Calculations on Mg$_2$Bi$_2$O$_7$ (No. 12) with GGA-PBEsol yield an atomic volume of 14.8 Å3/atom.

Calculations on Si (Ia-3) with LDA (remark: doubtful) yield a G$_{Hill}$ of 66.72 GPa, a Hill-averaged Young's modulus of 161.2 GPa, a ν$_H$ of 0.208, an empirically predicted hardness H$_V$ of 10.07 GPa, a polycrystalline P-wave velocity of 8.356 km s⁻¹ and an aggregate shear-wave velocity V$_S$ of 5.073 km s⁻¹. As measured, Si (Fd-3m) has a shear modulus of 64 GPa (300 K), a longitudinal speed of sound of 8490 m/s (typical value) and a transverse speed of sound of 5.35 km/s (298 K, isotropic average from elastic moduli). As measured, Si (diamond, Fd-3m) has a Poisson's ratio of 0.22 (single crystal) and a Knoop hardness of 1150 kgf/mm² (300 K). As measured, Si (phase not stated) has a Young's modulus of 160 GPa (polycrystal, microscale structure).

With GGA-PBEsol, we obtain for GaAl$_4$P$_5$ (No. 160) ((0001) biaxial strain, ε = +1%) an atomic volume of 20.7 Å3/atom.

Calculations on B$_2$NP (No. 35) with PBE+D3(BJ) yield a wavenumber of the lowest-lying optical phonon at the Brillouin zone centre (negative if imaginary) of 65.86 1/cm.

Calculations on Ag$_5$PS$_4$Cl$_2$ (No. 38) (ε$_{biax}$ = +1.6% in the (010) plane, all other strains zero) with HSE06@PBE yield a computed band gap of 2.43 eV. As measured, unstrained Ag5PS4Cl2 (Amm2) has a band gap of 2.71 eV (powder, UV-vis-NIR diffuse reflectance).

With revTPSS, we obtain for Cr$_3$GaB$_4$ (No. 47) ((001) biaxial strain, ε = +1.2%) a density of states within about 0.2 eV of the Fermi energy of 0.540 states/eV per atom, an E$_{strain}$ of 4.037 meV atom⁻¹ and an average in-plane stress (tensile positive) of 6.498 GPa.

With GGA-PBE, we obtain for cubic tungstia (remark: doubtful) an electron band mass of 0.24 m0. Experiment gives WO3 (P21/c) an electron mass of 0.9 m_e (298 K, approximate value).

With PET-OMat-S (machine-learned potential), we obtain for vanadium(IV) oxide (VO$_2$) (No. 26) (ε$_{biax}$ = +4.5% in the (001) plane, all other strains zero) (remark: not the ground state) an E$_{strain}$ of 51.03 meV atom⁻¹ and an average in-plane stress (tensile positive) of 14.68 GPa.

With WC, we obtain for MnZnTe$_2$ (No. 115) a maximum site-projected spin moment of 4.387 μB.

Calculations on GeSi$_2$N$_4$ (No. 6) ((010) biaxial strain, ε = -0.75%) with PET-OMAD-S (machine-learned potential) yield an E$_{strain}$ of 1.859 meV atom⁻¹ and an average in-plane stress (tensile positive) of -3.599 GPa.

Calculations on Ru$_2$Cl$_3$Br$_3$ (No. 6) ((001) biaxial strain, ε = +1%) with GGA-PBE yield a computed band gap of 0.00 eV.

With PBE+D3, we obtain for LiHAs2O6 (R32) an electron band mass of 0.16 m0.

With SevenNet-l3i5 (machine-learned potential), we obtain for PbCdF4 (P4/mmm) (-1.5% uniaxial strain along [110]) an atomic volume of 15.7 Å3/atom.

Calculations on Al$_4$Sb$_3$As (No. 215) with PET-OMat-S (machine-learned potential) yield a formation energy per atom of -0.21 eV/atom.

Calculations on BaCoF$_4$ (No. 36) ((001) biaxial strain, ε = +1%) with LDA yield a maximum site-projected spin moment of 2.650 μB. In the lab, unstrained BaCoF4 (Cmc21) shows an ordered moment of 3.4 μB (for Co, 4.7 K).

Calculations on TiReSe4 (P-6m2) with LDA yield a density of states within about 0.2 eV of the Fermi energy of 0.753 states/eV per atom and a maximum site-projected spin moment of 0.000 μB.

With PBE+D3(BJ), we obtain for K3TeF (Pm-3m) a directional harmonic mean hole mass ⟨1/m$_h$*⟩⁻¹ of 0.678 m0.

With GGA-PBEsol, we obtain for Cs$_2$HgS$_2$ (No. 55) a directional harmonic mean hole mass ⟨1/m$_h$*⟩⁻¹ of 2.917 m0.

Calculations on In$_2$GaAlAs$_4$ (No. 8) (lattice fixed to that of In$_2$GaAlP$_4$) with r²SCAN yield a static relative permittivity of 11.9.

With non-SCC DFTB (tight binding), we obtain for orthorhombic tridymite (silicon(IV) oxide) (No. 20) (uniaxial strain ε = -2.4% along [100]) an E$_{strain}$ of 1.162 meV atom⁻¹ and a longitudinal stress in uniaxial tension (+) or compression (−) of -1.125 GPa.

With GGA-PBE, we obtain for Cd$_3$Zn$_3$S$_5$Se (No. 8) a directional harmonic mean hole mass ⟨1/m$_h$*⟩⁻¹ of 0.352 m0.

With LDA, we obtain for Cd$_2$ZnSTe$_2$ (No. 44) ((001) biaxial strain, ε = -2%) an atomic volume of 27.0 Å3/atom.

With GGA-PBEsol, we obtain for cubic CsCdCl3 (Pm-3m) (+1% biaxial strain in the (001) plane) a crystal density of 4.077 g/cm³, a ⟨d$_{NN}$⟩ of 2.825 Å, a shortest Cl–X distance (X in the first shell) of 2.588 Å, a longest Cl–neighbour distance in the first coordination sphere of 2.630 Å and an out-of-plane strain ε$_⊥$ for the (001) orientation of -0.642 %. As measured, unstrained CsCdCl3 (P63/mmc) has a density of 3.96 g/cm³ (single crystal, measured density).

Calculations on Ta$_2$VC$_3$ (No. 139) with GGA-PBE yield an atomic volume of 10.6 Å3/atom.